formula, symmetry, system, lab value, method, volume [Å³ per atom]
BiNaO2, "P4mm, No. 99", at 7.5 GPa, BiNaO2 (C2/c) at ambient pressure: volume = 15.60 Å³/atom (diffraction), PET-MAD-S 1.6+D3(BJ) (machine-learned potential), 13
ordered W0.5Mo0.5Al5, "P312, No. 149", at 4 GPa, -, PBE, 15
orthorhombic BaH2, -, -, volume = 18.54 Å³/atom (diffraction), PBEsol, 18
ZrVF6, Fm-3m, -, volume = 16.74 Å³/atom (diffraction), PET-OMat-S (machine-learned potential), 18
rock salt LiH, -, -1.2% biaxial strain in the (111) plane, unstrained LiH (Fm-3m): volume = 8.45 Å³/atom (diffraction), MACE-MPA-0 (machine-learned potential), 8
SnPtS2Se2, P2/m, -, -, r²SCAN+rVV10, 23
ordered Zr0.25Ti0.75O2, "P1, No. 1", -1% biaxial strain in the (001) plane, -, PBE, 12
Ni3Pt5Ge2Si6, "Pm, No. 6", +0.75% uniaxial strain along [100], -, PBE, 15
SnNa2Cl6, "Fm-3m, No. 225", -, -, optB88-vdW, 27
rock salt SrO, -, +2% uniaxial strain along [001], unstrained SrO (Fm-3m): volume = 14.99 Å³/atom (diffraction), CHGNet 0.3.0 (machine-learned potential), 18
NiRu4Hf9, "P6_3/mmc, No. 194", -, -, PBE, 19
Fe5Mn3, "Cmm2, No. 35", -, -, MEAM (force field), 12